## PbAs2O6 [P-31m]
PBEsol results
volume: 13 Å³ per atom

## TaNbSi [P3m1]
PBE results
volume: 18 Å³ per atom

## Ge2C [I41/amd]
PET-OMAD-S (machine-learned potential) results
volume: 15 Å³ per atom

## 2H-SiC
PET-OMat-S (machine-learned potential) results
volume: 11 Å³ per atom
lab value: volume = 10.34 Å³/atom (diffraction)

## rock salt PbSe
PBE results
volume: 30 Å³ per atom
lab value: volume = 28.71 Å³/atom (diffraction)

## SrHgO2 [R-3m]
PBEsol results
volume: 20 Å³ per atom
lab value: SrHgO2 (P3221): volume = 20.14 Å³/atom (diffraction)

## Cd2STe [P-4m2], (001) biaxial strain, ε = -0.75%
PBE results
volume: 31 Å³ per atom

## fluorite-type AuGa2
WC results
volume: 19 Å³ per atom
lab value: volume = 18.57 Å³/atom (diffraction)

## antiperovskite Ti3InC [Pm-3m]
r2SCAN results
volume: 15 Å³ per atom

## C54 TiSi2 [Fddd], ε_[010] = +1.5%, uniaxial
MACE-MPA-0 (machine-learned potential) results
volume: 14 Å³ per atom
lab value: unstrained TiSi2 (Fddd): volume = 14.14 Å³/atom (diffraction)

## Mg3Sb2 [P-3m1], -1.5% biaxial strain in the (0001) plane
r2SCAN results
volume: 26 Å³ per atom
lab value: unstrained Mg3Sb2 (P-3m1): volume = 26.18 Å³/atom (diffraction)

## Ga2PSb [P-4m2]
LDA results
volume: 24 Å³ per atom

## zinc blende GaSb [F-43m], (110) biaxial strain, ε = +1.5%
PBEsol results
volume: 29 Å³ per atom

## CaMg2As2 [P-3m1]
LAK results
volume: 24 Å³ per atom
lab value: volume = 23.26 Å³/atom (diffraction)

## cubic InP [F-43m], ε_[001] = -1.5%, uniaxial
PBEsol results
volume: 25 Å³ per atom
lab value: unstrained InP (F-43m): volume = 25.27 Å³/atom (diffraction)

## AgCu2Al [P-6m2]
PET-OMat-S (machine-learned potential) results
volume: 16 Å³ per atom

## AlI [P63/mmc]
LDA results
volume: 31 Å³ per atom

## In2PSb [P3m1]
PET-OMAD-S (machine-learned potential) results
volume: 30 Å³ per atom

## TiP-type ZrAs [P63/mmc], at a pressure of 8 GPa
PET-OMat-S (machine-learned potential) results
volume: 19 Å³ per atom
lab value: ZrAs (P63/mmc) at ambient pressure: volume = 20.16 Å³/atom (diffraction)

## AgAuSn [R3m]
r2SCAN results
volume: 20 Å³ per atom

## CuAu-ordered Ga2PAs [P-4m2]
PET-OMAD-S (machine-learned potential) results
volume: 21 Å³ per atom

## antifluorite Li2O, (001) biaxial strain, ε = +2%
PET-OMAD-S (machine-learned potential) results
volume: 8 Å³ per atom
lab value: unstrained Li2O (Fm-3m): volume = 8.22 Å³/atom (diffraction)

## delta-TiH2 [Fm-3m], at a pressure of 6 GPa
PBEsol results
volume: 7 Å³ per atom
lab value: TiH2 (Fm-3m) at ambient pressure: volume = 7.42 Å³/atom (diffraction)

## AgScS2 [R-3m]
PBEsol results
volume: 19 Å³ per atom

## Ga2AlNAs2 [I-4m2]
PET-OMat-S (machine-learned potential) results
volume: 19 Å³ per atom

## YScNi2Bi2 [P-4m2]
LDA results
volume: 20 Å³ per atom

## rock salt NaCl [Fm-3m], at a pressure of 6 GPa
PBEsol results
volume: 19 Å³ per atom
lab value: NaCl (Fm-3m) at ambient pressure: volume = 22.43 Å³/atom (298 K, diffraction)

## fluorite-type PtGa2 [Fm-3m]
PBE results
volume: 18 Å³ per atom
lab value: volume = 17.21 Å³/atom (diffraction)

## delafossite CuAlO2 [R-3m]
BLYP results
volume: 11 Å³ per atom
lab value: volume = 10.04 Å³/atom (diffraction)

## AlSb [F-43m], +1.5% biaxial strain in the (110) plane
PET-MAD-S 1.6 (machine-learned potential) results
volume: 30 Å³ per atom
lab value: unstrained AlSb (F-43m): volume = 28.86 Å³/atom (diffraction)

## rock salt YS [Fm-3m], (001) biaxial strain, ε = -0.8%
PET-OMAD-S (machine-learned potential) results
volume: 20 Å³ per atom
lab value: unstrained YS (Fm-3m): volume = 20.65 Å³/atom (diffraction)

## BAlNP [Pmm2]
optB88-vdW results
volume: 11 Å³ per atom